When Al1 Ca1 Sr1 (space group No. 129) is calculated with HSEsol, the volume per atom is 35.3 Å^3/atom.
We ran WC on Ag2 Sb1 Te1 (space group No. 187) and found that its DOS near E_F (about ±0.2 eV) is 0.487 states/eV per atom.
We ran BLYP on Ge3 La2 Pt1 (space group No. 44) (using the La2PtSi3 cell parameters) and found that its DOS near E_F (about ±0.2 eV) is 0.433 states/eV per atom.
We ran GGA-PBEsol on Al1 Ga3 N2 P2 (space group No. 38) and found that its VRH shear modulus G is 64.93 GPa, its VRH-averaged elastic modulus E is 165.0 GPa, its ν (Hill average) is 0.271, its theoretical Vickers hardness (H_v, empirical model) is 9.804 GPa, its aggregate compressional wave velocity V_P is 6.819 km/s and its aggregate shear-wave velocity V_S is 3.823 km/s.
When Au2 Ca2 P1 Sb1 (space group No. 156) (at 4 GPa) is calculated with HSE, the volume per atom is 21.8 Å^3/atom.
We ran BEEF-vdW on Ag1 Au2 Cu1 In1 (space group No. 156) and found that its DOS near E_F (about ±0.2 eV) is 0.310 states/eV per atom.
We ran vdW-DF-cx on Ag1 Br5 Li4 (space group No. 160) (remark: without LO-TO splitting) and found that its highest optical phonon frequency at Γ is 376 cm⁻¹.
We ran BLYP on Co1 Pt1 Si4 (space group No. 123) (at 6 GPa) and found that its DOS near E_F (about ±0.2 eV) is 0.231 states/eV per atom.
When Hf2WB2 (space group P4/mbm) (on the lattice of Ta2WB2) is calculated with HSE, the DOS near E_F (about ±0.2 eV) is 0.335 states/eV per atom.
We ran r²SCAN on Mo1 Nb1 W8 (space group No. 2) (-4.5% isotropic strain within the (001) plane) and found that its volume per atom is 15.3 Å^3/atom.
We ran rMS-RPBEl on MoAs (space group P-6m2) (-1% uniaxial strain along [0001]) and found that its ab-plane ρ × λ is 13.86 10⁻¹⁶ Ω m², its ρ_0 × λ (∥ c) is 10.63 10⁻¹⁶ Ω m², its strain energy is 1.475 meV/atom and its uniaxial stress (tension positive) is -3.042 GPa.
When ZrCuSiAs-type LaZnAsO is calculated with GGA-PBEsol, the volume per atom is 18.4 Å^3/atom.
When Ag1 C1 Lu2 (space group No. 166) is calculated with GGA-PBEsol, the DOS near E_F (about ±0.2 eV) is 0.828 states/eV per atom, the mean carrier speed at the Fermi energy is 3.368 10⁵ m/s, the VRH shear modulus G is 41.55 GPa, the VRH-averaged elastic modulus E is 107.7 GPa, the elastic stiffness c11 is 155.9 GPa and the elastic stiffness c12 is 43.84 GPa.
We ran optB86b-vdW on chalcopyrite AgAlTe2 and found that its volume per atom is 30.6 Å^3/atom. Measurements on AgAlTe2 (I-42d) find a volume of 29.31 Å³/atom (diffraction).
We ran rev-vdW-DF2 on N2 O2 Pt1 (space group No. 166) (at 2 GPa) (remark: without LO-TO splitting) and found that its highest optical phonon frequency at Γ is 2341 cm⁻¹.
When Al3 Fe6 Si2 V1 (space group No. 65) (-0.8% strain applied along the [001] axis) is calculated with HISS, the calculated E_gap is 0.00 eV.
When Au1 F4 Mg1 (space group No. 14) is calculated with SevenNet-l3i5 (machine-learned potential), the VRH shear modulus G is 23.88 GPa, the VRH-averaged elastic modulus E is 63.87 GPa, the ν (Hill average) is 0.337, the aggregate compressional wave velocity V_P is 4.000 km/s, the aggregate shear-wave velocity V_S is 1.982 km/s and the Debye characteristic temperature from elastic data is 278.0 K.
We ran GFN1-xTB (tight binding) on ordered InAs0.25P0.75 (space group No. 8) and found that its VRH shear modulus G is 22.78 GPa, its VRH-averaged elastic modulus E is 61.05 GPa, its maximum zone-centre vibrational frequency of the computational cell is 335.1 cm⁻¹, its ΔE_mix vs. P63mc InP and P63mc InAs is -16.82 meV/atom, its ν (Hill average) is 0.340 and its theoretical Vickers hardness (H_v, empirical model) is 3.440 GPa.
When Ag2AuIn (space group F-43m) is calculated with GGA-PBEsol, the volume per atom is 17.9 Å^3/atom.
We ran r2SCAN+rVV10 on Ni1 O1 (space group No. 225) (remark: not the ground state) and found that its volume per atom is 9.1 Å^3/atom. When Ni1 O1 (Fm-3m) is measured, the volume is 9.08 Å³/atom (diffraction).
When Al2Ga2SbAs3 (space group Pmm2) (+1.5% biaxial strain in the (001) plane, other dimensions held) is calculated with GGA-PBEsol, the strain energy is 4.878 meV/atom and the average in-plane stress (tensile positive) is 2.083 GPa.
We ran HSE on Br4 Cs2 In1 Tl1 (space group No. 10) (remark: without LO-TO splitting) and found that its highest optical phonon frequency at Γ is 86 cm⁻¹.
When Cu2 Na1 P1 S3 Se1 (space group No. 8) is calculated with HSE, the mean nearest-neighbour (NN) distance of sulfur for a coordination number of 3 is 2.252 angstrom and the mean nearest-neighbour (NN) distance of selenium for a coordination number of 3 is 2.397 angstrom.
When C4 Hf1 Si1 Ti6 (space group No. 187) is calculated with vdW-DF2, the DOS near E_F (about ±0.4 eV) is 0.526 states/eV per atom.